Calculated properties

Within DFT (r2SCAN), Pb6S2SeTe3 in C2/m (+1.5% biaxial strain in the (001) plane) is found to have a mean atomic volume of 31.5 Å3/atom.

InB2N2P in P3m1 was studied in DFT-PBEsol, where its mean atomic volume equals 10.9 Å3/atom.

Within SevenNet-l3i5 (machine-learned potential), ZrMn2P2 in I4/mmm (remark: doubtful: it relaxed to a cell whose proportions differ from the given one's by over 8%) is found to have a mean atomic volume of 13.8 Å3/atom.

MgMoIr2 in P4/mmm was studied in DFT-PBEsol, where its mean atomic volume equals 14.8 Å3/atom.

Sn2Ge2SSe3 in I4/mmm (at 1 GPa) was studied in GAM, where its mean atomic volume equals 26.4 Å3/atom.

Within DFT (r2SCAN), Sc2ZrTiCo4 in P4/mmm (remark: doubtful) is found to have a mean atomic volume of 15.2 Å3/atom.

MgPbZn4Te6 in P3m1 was studied in DFT (r2SCAN), where its mean atomic volume equals 31.9 Å3/atom.

CdHgMgTe3 in I4mm (at 1 GPa) was studied in DFT (r2SCAN), where its mean atomic volume equals 27.3 Å3/atom.

Within MACE-MPA-0+D3(BJ) (machine-learned potential), SiNH6F in R3m is found to have a mean atomic volume of 10.1 Å3/atom.

MnCu4ZnGaSn in P4/mmm was studied in DFT-PBEsol, where its mean atomic volume equals 13.6 Å3/atom.

Within hybrid DFT (HSE06), NbAu in Pnma is found to have a mean atomic volume of 17.6 Å3/atom.

Measurements on unstrained Bi2O3 (Pccn) find a volume of 17.62 Å³/atom (293 K, diffraction). epsilon-bismuth trioxide (+2% uniaxial strain along [100]) was studied in SevenNet-0+D3(BJ) (machine-learned potential), where its mean atomic volume equals 17.4 Å3/atom.

In experiments on C25H20BrNO3 (P1) at ambient pressure, the volume is 10.47 Å³/atom (123 K, diffraction). Within r²SCAN+D3(BJ), C25H20BrNO3 in P1 (at 1.5 GPa) (remark: doubtful: the cell isn't fully relaxed) is found to have a mean atomic volume of 9.3 Å3/atom.

Within DFT (LDA), C3I3N3 in R-3c is found to have a mean atomic volume of 18.7 Å3/atom.

Within PET-OMAD-S (machine-learned potential), Pb3HgS3Se in R3m is found to have a mean atomic volume of 24.8 Å3/atom.

Experiment gives LaN (Fm-3m) a volume of 18.62 Å³/atom (diffraction). NaCl-type lanthanum mononitride was studied in MS2, where its mean atomic volume equals 18.3 Å3/atom.

Within rVV10, Re2SSeTe2 in R3m is found to have a mean atomic volume of 22.4 Å3/atom.

When VF4 (P21/c) is measured, the volume is 12.83 Å³/atom (diffraction). vanadium(IV) fluoride (VF4) in P2_1/c (spins alternating (001) planes) was studied in r²SCAN+D3(BJ), where its mean atomic volume equals 12.2 Å3/atom.

HfTa2C in Cmmm (+1% uniaxial strain along [100]) was studied in PET-MAD-S 1.6 (machine-learned potential), where its mean atomic volume equals 16.1 Å3/atom.

In the lab, Ta (P-421m) shows a volume of 18.44 Å³/atom (295 K, diffraction). Within rSCAN, face-centered cubic elemental tantalum is found to have a mean atomic volume of 18.6 Å3/atom.

Within mBEEF, Mg2GeSe4 in Fd-3m (+1.5% biaxial strain in the (001) plane) is found to have a mean atomic volume of 23.4 Å3/atom.

YRu2Cd3 in P6/mmm (at 15 GPa) was studied in HISS, where its mean atomic volume equals 17.9 Å3/atom.

H3CdSBr3 in P1 was studied in rev-vdW-DF2, where its mean atomic volume equals 22.9 Å3/atom.

Experimentally, KTaO3 (Pm-3m) has a volume of 12.69 Å³/atom (298 K, diffraction). Within optB88-vdW, KTaO3 in Pm-3m (started as Pm-3m) is found to have a mean atomic volume of 12.9 Å3/atom.